When BaSnO3 (Pm-3m) is measured, the volume is 13.87 Å³/atom (diffraction). Within rigid-ion Morse (force field), BaSnO3 [C2/m, monoclinic] (remark: doubtful: it relaxed to a cell whose proportions differ from the given one's by over 8%) is found to have a volume of 16.6 Å³ per atom.

CaCo2SiSb [I4mm, tetragonal] was studied in DFT (r2SCAN), where its lattice constant a equals 3.975 Å, its lattice constant c equals 10.77 Å, its density equals 6.006 g/cm³ and its mean distance to the nearest neighbour equals 2.461 Å.

Within PET-OMAD-S (machine-learned potential), Pd5AuIn2 [I4/mmm, tetragonal] is found to have an elastic constant C44 of 75.94 GPa, a Poisson's ratio (Hill average) of 0.349, a longitudinal speed of sound in a polycrystal of 4.261 km/s, a transverse speed of sound in a polycrystal of 2.050 km/s and an elastic Debye temperature of 272.7 K.

ordered In0.5Al0.5S [C2/c, monoclinic] was studied in PET-OMat-S (machine-learned potential), where its volume equals 26.2 Å³ per atom.